WC gives a two-dimensional (2D) nanosheet of ZrSnSe₄ (zirconium tin selenide) (in the ZrSnS₄ lattice) a workfunction of 5.57 eV.

When unstrained BaTiO3 (tetragonal, P4mm) is measured, the smallest direct gap is 3.13 eV (single crystal, 298 K, from k^2 extrapolation, optical absorption edge). HSE06+D3(BJ)-ATM gives hexagonal BaTiO3 (P63/mmc) (-1% uniaxial strain along [1-100]) a calculated min. direct gap of 3.289 eV.

As measured, unstrained CoTa2O6 (P42/mnm) has a volume of 11.43 Å³/atom (diffraction). PBEsol predicts that CoTa2O6 (P42/mnm) (+1.5% uniaxial strain along [100]) has a volume of 11.3 Å³/atom.

PET-OMat-S (machine-learned potential) gives monoclinic ordered Sn₀.₅Ge₀.₄Si₀.₁ (Cm) a shear modulus (VRH average) of 28.69 GPa, a Young's modulus (Voigt–Reuss–Hill average) of 71.06 GPa, a Hill-averaged Poisson ratio of 0.238, an empirical Vickers hardness estimate of 4.333 GPa, an isotropic aggregate V_P of 4.024 km/s and an isotropic aggregate V_S of 2.358 km/s.

When SiO2 (P3221) is measured, the volume is 12.55 Å³/atom (diffraction). SevenNet-0 (machine-learned potential) gives fluorite-type silica (Fm3̄m) a volume of 8.0 Å³/atom.

When Li3FeN2 (Ibam) is measured, a = 4.872, b = 9.677, c = 4.792 Å (powder, X-ray diffraction, on the paper's own axes). PBEsol gives orthorhombic lithium iron nitride (Ibam) (at 4 GPa) a cell parameter a of 4.691 angstrom, a cell parameter along the b axis of 9.276 angstrom, a cell length c of 4.575 angstrom, a calculated density of 3.493 g/cm³, an average distance from each atom to its closest neighbor of 1.958 angstrom and a d_min(N–first shell) of 1.877 angstrom.

LDA predicts that MgSnGe2O4 (I4mm) (at 1.5 GPa) has a volume of 14.4 Å³/atom.

PBE predicts that monoclinic ordered Hf₀.₇₅Zr₀.₂₅N (C2/m) ((010) in-plane biaxial strain of -3%, no out-of-plane cell relaxation) (remark: doubtful) has an E_strained − E_unstrained of 45.44 meV atom⁻¹.

PBEsol gives orthorhombic BeSiCO (Amm2) a volume of 9.2 Å³/atom.

HSE06@PBE predicts that In2SeS (Pm) has a calculated min. direct gap of 1.147 eV.

SCAN gives monoclinic TiSnSe₄ (titanium tin selenide) (P2/m) a DOS near E_F (about ±0.2 eV) of 0.260 states/eV per atom.

PBEsol gives monoclinic Ti₅MoC₆ (titanium molybdenum carbide) (C2/m) a ΔE_f of -0.81 eV per atom.

PBEsol gives tetragonal SrAg₂Si₂ (strontium silver silicide) (I4/mmm) a DOS near E_F (about ±0.2 eV) of 0.289 states/eV per atom.

GFN1-xTB (tight binding) gives Ge9Si (R3m) a volume of 24.1 Å³/atom.

PBE gives tetragonal Fe₃Co₃Ga₂C (iron cobalt gallium carbide) (P4mm) (at 1.5 GPa) a cell parameter a of 3.741 angstrom, a cell length c of 7.125 angstrom, a calculated density of 8.254 g/cm³, an average distance from each atom to its closest neighbor of 2.171 angstrom, a d_min(Ga–first shell) of 2.561 angstrom and a longest Ga–X distance (X = first-shell neighbor) of 2.650 angstrom.

HSE06@PBE predicts that rhombohedral Cs₂CdSe₂O₆ (R3̄m) (biaxial ε_∥ = +0.75%, (101̄0) plane) has a calculated band gap of 5.56 eV.